Simulation summary

Formula, Symmetry, System, Method, Volume [Å³ per atom], expt.
BaAg2Pb, R-3m, -, PET-OMat-S (machine-learned potential), 30.7, -
hexagonal CuAl7, No. 187, -, EAM (force field), 16.3, -
trigonal ordered ZrSnS3.5Se0.5, No. 156, external pressure of 1 GPa, r2SCAN+D3(BJ), 22.6, -
monoclinic CSi2N4, No. 11, -, PBEsol, 9.0, -
cubic Ta3Ag, No. 221, -, r²SCAN, 17.7, -
hexagonal cesium magnesium chloride, -, -, LDA, 25.3, -
orthorhombic TiNbCo2, No. 25, -, PBE, 13.7, -
rhombohedral AgInO2 (silver indium oxide), No. 166, -, MACE-MPA-0 (machine-learned potential), 13.9, volume 14.63 Å³/atom (diffraction)
BaHoFe4O7, P21, -, PBE+U, 14.3, -
cubic NaHgCl3 (sodium trichloromercurate), No. 221, -, PBE, 29.9, -
hexagonal ordered Ta0.5Nb0.5C, No. 187, -, PET-OMAD-S (machine-learned potential), 10.9, -
C15 NaPt2, No. 227, external pressure of 2.5 GPa, WC, 17.3, NaPt2 (Fd-3m) at ambient pressure: volume 17.45 Å³/atom (diffraction)
tetragonal LiCuO, No. 139, -, PET-OMAD-S+D3(BJ) (machine-learned potential), 10.7, volume 11.50 Å³/atom (diffraction)
rutile niobium dioxide, No. 136, external pressure of 8 GPa, revPBE, 11.7, NbO2 (I41/a) at ambient pressure: volume 11.68 Å³/atom (diffraction)
monoclinic ordered W0.5Mo0.5Se1.75Te0.25, No. 6, (001) in-plane biaxial strain of +1%, PBE+D3(BJ), 20.7, -
monoclinic CuAsBr4, No. 12, external pressure of 1 GPa, PBE+D3, 25.4, -